First-principles data

formula	symmetry	system	method	remark	result	measured
HfNF	F-43m	-3.6% strain applied along the [111] axis	LDA	-	average volume per atom 10.7 Å3/atom	-
face-centered cubic Au	-	-	revTPSS	-	average volume per atom 17.0 Å3/atom	volume = 16.88 Å³/atom (293 K, diffraction)
corundum-type Ti2O3	R-3c	-	MACE-MPA-0 (machine-learned potential)	-	average volume per atom 10.6 Å3/atom	volume = 10.53 Å³/atom (diffraction)
cubic ZrO2	-	-	r2SCAN	-	directionally averaged hole effective mass (harmonic mean) 0.706 m₀	-
VCu2OF4	Cmcm	-	PBE+U	-	lattice parameter a 4.028 Å; b 10.69 Å; c 10.04 Å	-
InGa2AlSb4	Cm	-	MACE-MPA-0 (machine-learned potential)	-	bulk modulus K 47 GPa	-
Sn2CdPb3S6	Cmmm	-	PBEsol	-	average volume per atom 24.0 Å3/atom	-
In6PAs2Sb3	Cm	-	r2SCAN+rVV10	doubtful: it includes the strain energy of another functional's geometry	E_f -0.06 eV atom⁻¹	-
GaCr3O	Pm-3m	at 5 gigapascals	vdW-DF-cx	-	calculated electronic band gap 0.00 eV	-
B2 CoHf	-	at 4 gigapascals	LDA	not the ground state	density of states within about 0.2 eV of the Fermi energy 1.056 states/eV per atom; average Fermi velocity 4.132 10⁵ m/s	-
Zn6MgO7	C2/m	-	LDA	-	E_f -1.92 eV atom⁻¹	-
In2TeSe	Cm	Cm order with 48% unlike pairs	PBE+D3(BJ)	-	lattice parameter a 21.68 Å; b 4.185 Å; c 8.871 Å; D_calc 5.593 g/cc; avg. NN distance r_NN 2.729 Å; interaxial angle β in the conventional cell 105.1 deg	-
Al2Y	Fd-3m	-	PBEsol	-	density of states within about 0.2 eV of the Fermi energy 0.640 states/eV per atom; isotropic shear modulus μ (Hill approximation) 63.60 GPa; modulus of elasticity (Hill average) 152.5 GPa; elastic constant C11 182.2 GPa; elastic constant C12 35.40 GPa; elastic constant C44 57.79 GPa	C11 = 171 GPa
SnCSi2O8	Pm	-	TPSS	doubtful: it includes the strain energy of another functional's geometry	E_f -1.59 eV atom⁻¹	-
PtCo5Mn2	P4/mmm	-	PBEsol	-	calculated electronic band gap 0.00 eV	-
R-phase FeBiO3	-	(0001) in-plane biaxial strain of +1.2%	PBEsol	-	average volume per atom 12.3 Å3/atom	unstrained FeBiO3 (R3c): volume = 12.40 Å³/atom (10 K, diffraction)
Li3LaPBi	P3m1	-	PW91	doubtful: it includes the strain energy of another functional's geometry	E_f -0.87 eV atom⁻¹	-
In2Ga3P5	R3m	-	PBE	-	calculated E_g^dir 0.873 eV	Ga0.6In0.4P (alloy, F-43m): optical gap = 1.85 eV (continuous film 3-3.5 nm thick on GaP(111), made by In ion implantation and annealing, optical absorption edge extrapolation)
chalcopyrite GaAgS2	I-42d	(001) in-plane biaxial strain of -1%	PBE	-	effective mass of electrons 0.14 m₀	-
Re3WSe2Te6	P3m1	-	r2SCAN	-	calculated electronic band gap 0.00 eV	-
Al3P2As	P3m1	+1.5% uniaxial strain along [0001], other dimensions held	LDA	-	E_strained − E_unstrained 2.372 meV per atom; uniaxial stress (tension positive) 2.422 GPa	-
ordered Ga0.6Al0.4As0.8Sb0.2	R3m	-	PET-MAD-S 1.6 (machine-learned potential)	-	average volume per atom 24.1 Å3/atom	-
KAs4O6I	P6/mmm	(0001) in-plane biaxial strain of +1%	PBEsol	-	effective mass of electrons 0.36 m₀	-
ScBa6Li	P-6m2	-	PBE	-	average volume per atom 51.1 Å3/atom	-